DFT results

At the MACE-MPA-0 (machine-learned potential) level, BaSrCaWO6 [I-4] (remark: doubtful: the cell and its end members may not have kept one structure) shows a ΔH$_{mix}$ relative to Ba$_{2}$CaWO$_{6}$ (I4/m) and Sr$_{2}$CaWO$_{6}$ (I4/m) of 7.354 meV/atom.

According to vdW-DF-cx, ordered Ta$_{0.5}$Nb$_{0.5}$Co$_{3}$ [Fm$\bar{3}$m, no. 225] ((110) biaxial strain, ε = +2%) has an atomic volume of 11.9 A^3/atom.

At the r2SCAN+rVV10 level, ferroelectric LN ((0001) biaxial strain, ε = +1%) shows a calculated lowest direct bandgap of 4.051 eV. In experiments on unstrained LiNbO3 (R3c), the smallest direct gap is 3.8 eV (single crystal, optical absorption).

At the HSE06 level, Zr$_{2}$N (zirconium nitride) [P$\bar{3}$1m, no. 162] (constrained to the Zr$_{2}$O lattice) shows a mean density of states in a window of roughly ±0.2 eV centred on E$_{F}$ of 0.591 states/eV per atom.

According to HSE06, Al1 B1 Ga2 P4 [R3m, no. 160] has a calculated lowest direct bandgap of 1.663 eV.

According to HSE06, Cd4 Mn1 Se2 Te3 [Imm2, no. 44] (remark: not the ground state) has a maximum local spin moment of 4.655 μ_B.

At the r2SCAN level, Cu2B2S3Se [C2] (-2% biaxial strain in the (001) plane) shows a ΔE vs. the undeformed cell of 8.038 meV/atom and a direction-averaged in-plane stress σ$_{ip}$ (positive for tension) of -4.446 GPa.

At the mBJ level, ordered Ba$_{0.5}$Ca$_{0.5}$S [P6$_{3}$/mmc, no. 194] shows a calculated bandgap of 3.23 eV.

At the HSE06+D3(BJ) level, InAl$_{2}$Se$_{3}$ (indium aluminum selenide) [C2/m, no. 12] shows an atomic volume of 25.3 A^3/atom.

According to PBEsol, ordered ZnSn$_{0.5}$Si$_{0.5}$N$_{2}$ [I$\bar{4}$, no. 82] ((001) biaxial strain, ε = -2%) has an atomic volume of 11.5 A^3/atom.

According to PBEsol, Pt$_{4}$Pd$_{3}$Si (platinum palladium silicide) [I4/mmm, no. 139] (+3.38% [110]/[001] shear strain) has a calculated bandgap of 0.00 eV.

According to r2SCAN, TiMoN$_{2}$ (titanium molybdenum nitride) [P312, no. 149] has a phonon contribution to the basal-plane electrical resistivity at 300 K of 69.52 μΩ·cm, a ρ$_{ph}$(300 K) along c of 123.6 μΩ·cm, a λ of 0.674 and an electron mean free path at 300 K of 2.849 nm.

According to PET-MAD-S 1.6 (machine-learned potential), SrNiO$_{3}$ (strontium nickelate) [P6$_{3}$mc, no. 186] has an atomic volume of 12.0 A^3/atom.

At the PET-OMAD-S (machine-learned potential) level, rock-salt ZrC [Fm-3m] (-1.5% biaxial strain in the (110) plane) shows an atomic volume of 12.5 A^3/atom. As measured, unstrained ZrC (Fm-3m) has a volume of 12.98 Å³/atom (298 K, diffraction).

At the PBEsol level, MgGa2 [C2/c] shows an atomic volume of 18.3 A^3/atom. In the lab, MgGa2 (P63/mmc) shows a volume of 19.01 Å³/atom (diffraction).

At the PBEsol level, SnPbSi [P3m1] (on the lattice of SnGeSi) shows a mean density of states in a window of roughly ±0.2 eV centred on E$_{F}$ of 0.193 states/eV per atom.

According to MS-PBEl, ordered Mg$_{0.5}$Zn$_{0.5}$Sc [Fm$\bar{3}$m, no. 225] has a mean density of states in a window of roughly ±0.2 eV centred on E$_{F}$ of 0.944 states/eV per atom and a Fermi velocity averaged over the Fermi surface of 2.744 10⁵ m/s.

At the PET-OMat-S+D3(BJ) (machine-learned potential) level, Ca4TeSe3 [R-3m] shows a modulus of rigidity (Hill average) of 32.38 GPa, a Young's modulus (Voigt–Reuss–Hill average) of 79.49 GPa, an elastic stiffness c11 of 88.66 GPa, an elastic stiffness c12 of 24.37 GPa, an elastic stiffness c13 of 32.48 GPa and an elastic stiffness c33 of 81.34 GPa.

According to PBEsol+DMFT, AlB2-type MnB2 [P6/mmm] has a largest local d moment surviving at long times in the paramagnet of 1.807 μ_B and an instantaneous d-shell moment (maximum over sites) of 2.493 μ_B.

At the PBEsol level, ordered InP$_{0.75}$Sb$_{0.25}$ [R3m, no. 160] (remark: without LO-TO splitting) shows a highest Γ-point phonon frequency of 315 cm^-1.

According to PBEsol, WIr intermetallic [P4/mmm, no. 123] has a phonon contribution to the basal-plane electrical resistivity at 300 K of 6.979 μΩ·cm, a ρ$_{ph}$(300 K) along c of 7.800 μΩ·cm, a λ of 0.344 and an electron mean free path at 300 K of 12.79 nm.

According to LDA, Cu1 K1 Na4 O2 Se1 [P4/mmm, no. 123] ([001] axis strained uniaxially by +1.5%) has an atomic volume of 19.7 A^3/atom.

According to r2SCAN, HfAuMg$_{2}$ intermetallic [F$\bar{4}$3m, no. 216] (remark: doubtful) has a Fermi velocity averaged over the Fermi surface of 5.189 10⁵ m/s.

According to SevenNet-0 (machine-learned potential), Hf$_{2}$V$_{3}$Co intermetallic [R$\bar{3}$m, no. 166] (ε = +2% along [11$\bar{2}$0], all other strain components zero) has a ΔE vs. the undeformed cell of 3.677 meV/atom and an axial stress under uniaxial loading (tensile positive) of 3.661 GPa.

At the r2SCAN+rVV10 level, Hf2 S2 Se4 Ta1 [P3m1, no. 156] shows a volumetric mass density of 7.303 g/cm^3, an average nearest-neighbor distance of 2.587 Å, a lattice constant a of 3.626 Å, a length of lattice vector c of 18.33 Å and a Hf-site bond length averaged over the 6 nearest neighbours of 2.617 Å.

According to HSE06, Li$_{2}$CsCl$_{3}$ (lithium cesium chloride) [Immm, no. 71] (constrained to the Li$_{2}$TlCl$_{3}$ lattice) (remark: without LO-TO splitting) has a highest Γ-point phonon frequency of 365 cm^-1.

At the MACE-MPA-0 (machine-learned potential) level, ordered LiMg$_{0.5}$Cd$_{0.5}$Sb [P$\bar{4}$m2, no. 115] shows an atomic volume of 24.6 A^3/atom.

At the r2SCAN+D3(BJ) level, AlTe [R3m] (at 1.5 GPa) shows a calculated bandgap of 0.92 eV.

At the r2SCAN level, AgSnF$_{6}$ (silver tin fluoride) [P$\bar{1}$, no. 2] (under biaxial strain of +3% in the (001) plane, other dimensions fixed) shows a wavenumber of the lowest-lying optical phonon at the Brillouin zone centre (negative if imaginary) of 71.18 cm^-1.

At the PBEsol level, Ti$_{2}$VAl$_{2}$ intermetallic [Amm2, no. 38] shows a λ of 0.436 and an electron mean free path at 300 K of 3.282 nm.

According to HSE06, Mg$_{2}$ScPd intermetallic [F$\bar{4}$3m, no. 216] has an elastic stiffness c44 of 38.35 GPa, a VRH Poisson's ratio of 0.344, a polycrystalline longitudinal elastic wave velocity v$_{l}$ of 4.884 km s⁻¹, a transverse acoustic velocity v$_{T}$ in polycrystalline form of 2.382 km s⁻¹ and a Debye temperature Θ$_{D}$ from the average sound velocity of 298.9 K.

According to PET-MAD-S 1.6 (machine-learned potential), Al4 As1 Ga3 P6 [R3m, no. 160] has an atomic volume of 20.7 A^3/atom.